Simulation summary

1. CrB-type niobium monoboride, +1% uniaxial strain parallel to [010]: PBEsol theoretical bandgap 0.00 eV; vs experimental value: unstrained NbB (B_f, Cmcm): band gap 0 eV (a metal, no gap)
2. rock-salt CsF (Fm-3m): HSE06@PBE theoretical bandgap 7.50 eV; vs experimental value: band gap 9.9 eV (rocksalt)
3. Ba$_7$Sr (Fm$\bar{3}$m): r2SCAN theoretical bandgap 0.00 eV
4. AlB2-type TaB2 (P6/mmm), +1.8% shear strain between [1-100] and [0001]: WC theoretical bandgap 0.00 eV; vs experimental value: unstrained TaB2 (P6/mmm): band gap 0 eV (metallic, no gap)
5. Sr$_2$ZnN$_2$ (I4/mmm), external pressure of 20 GPa: HSE06@PBE theoretical bandgap 1.35 eV
6. w-BN (P63mc), +1.5% shear strain between [11-20] and [0001]: GW (G0W0@PBEsol) theoretical bandgap 6.72 eV; vs experimental value: unstrained BN (hexagonal, P63/mmc): band gap 5.96 eV
7. cubic BAs (F-43m): r2SCAN theoretical bandgap 1.37 eV; vs experimental value: band gap 1.83 eV (zincblende, single crystal, UV-Vis transmission)
8. Mg$_4$AgAu$_3$ (Im$\bar{3}$m): PBE theoretical bandgap 0.00 eV